Calculated properties

PBE+D3(BJ) gives Al₂AsPS₄Se₄ (space group P-4) (2/2 superlattice) a mean atomic volume of 25.3 A^3/atom.

PET-MAD-S 1.6 (machine-learned potential) predicts that ClLiNTa (space group P-6m2) has a mean atomic volume of 13.2 A^3/atom.

DFT-PBE gives CoNiSi₄ (space group P4/mmm) (1/1 superlattice) a mean atomic volume of 13.0 A^3/atom.

MACE-MPA-0 (machine-learned potential) predicts that Pt₃SSn₂Te (space group R3m) (remark: doubtful: it relaxed to a cell whose proportions differ from the given one's by over 8%) has a mean atomic volume of 21.6 A^3/atom.

CHGNet 0.3.0 (machine-learned potential) predicts that palladium (Pd) has a mean atomic volume of 15.4 A^3/atom. In the lab, Pd (Fm-3m) shows a volume of 14.75 Å³/atom (diffraction).

EAM (force field) gives tungsten (W) a mean atomic volume of 15.8 A^3/atom. When it is measured, the volume is 15.85 Å³/atom (298 K, diffraction).

DFT-PBEsol gives CSeZr₂ MAX phase a mean atomic volume of 15.9 A^3/atom.

MACE-MPA-0 (machine-learned potential) predicts that Fe₂Pd (space group I4/mmm) has a mean atomic volume of 13.4 A^3/atom.

DFT-PBEsol predicts that Mo₂Ta (space group Fmmm) has a mean atomic volume of 16.0 A^3/atom.

r²SCAN+D3(BJ) predicts that hafnium tetrachloride (HfCl₄) (space group P2/c) has a mean atomic volume of 26.8 A^3/atom. In the lab, it shows a volume of 27.35 Å³/atom (diffraction).

DFT (LDA) gives HfSSe₂TeTi (space group P3m1) (1/1 superlattice) a mean atomic volume of 22.5 A^3/atom.

PET-OMAD-S (machine-learned potential) predicts that zinc-blende GaP (space group F-43m) has a mean atomic volume of 20.1 A^3/atom. Measurements on it find a volume of 20.24 Å³/atom (diffraction).